First-principles data

Calculations on the Mn2Zn5Ga(2 0 1) surface [Pbam, #55] with RPBE yield a DFT-RPBE adsorption energy E_ads of H of 0.02 eV, a *OH adsorption energy ΔE from RPBE of -0.13 eV and a RPBE adsorption energy difference ΔE_H − ΔE_OH of 0.15 eV.
Calculations on Hf8Ti8Pd48O [P3m1] (no spin) with DFT-r2SCAN yield a heat of formation of -0.76 eV per atom.
Calculations on TiVN2 [P4/mmm, #123] with DFT-r2SCAN yield an average volume per atom of 9.3 Å³ per atom.
With DFT-r2SCAN, we obtain for Y6SbS4 [Cmcm, #63] a mass density of 5.07 g/cm3, a decomposition energy (negative if stable) of 8 meV atom⁻¹, a cohesive energy per atom of 5.46 eV per atom and an electronic density of states at the Fermi level N(EF) of 0.56 per eV per atom.
With the study of adsorption in BEEF-vdW (on RPBE's structures), we obtain for the (010) surface of ZrTi2S [Cmcm] a Bayesian error estimate σ for the adsorption energy of hydrogen (BEEF-vdW) of 0.10 eV.
With DFT-r2SCAN, we obtain for Ba3NiO4 [R-3c, #167] an elongation of the equilibrium crystal shape of 1, a flatness of the equilibrium crystal shape of 1.18, a Wulff area fraction of the main facet family of 51 %, a weighted surface energy of the Wulff shape of 0.67 J m⁻², a formation energy ΔEf for a 5 nm crystallite of -2.273 eV per atom and an ECS sphericity of 0.95.
With DFT-r2SCAN, we obtain for the InGaTe(1 0 5) surface [I4_1md, #109] a surface energy per unit area of 0.37 J m⁻².
With DD-r2SCANH with spin-orbit coupling, we obtain for K4UO5 [P-1] an excess of the smallest direct bandgap over the fundamental bandgap at the DD-r2SCANH level of 0.03 eV.
Calculations on the orthorhombic CaVO3(1 2 1) surface [Pnma, #62] with DFT-r2SCAN yield a surface energy per unit area of 1.07 J m⁻².
Calculations on BiGaTeO6 [P312] with DFT-HSE06 yield a theoretical energy band gap of 3.63 eV. In the lab, it shows a band gap of 3.49 eV (298 K, UV-vis diffuse reflectance).
Calculations on the Pd4Ag7Au(1 -2 1) surface [P-1, #2] with RPBE yield a DFT-RPBE adsorption energy Ead of molecularly adsorbed O2 of -0.21 eV.
With DFT-r2SCAN, we obtain for the LaGaTe2(1 0 1) surface [P2_1/m, #11] a surface energy per unit area of 0.42 J m⁻².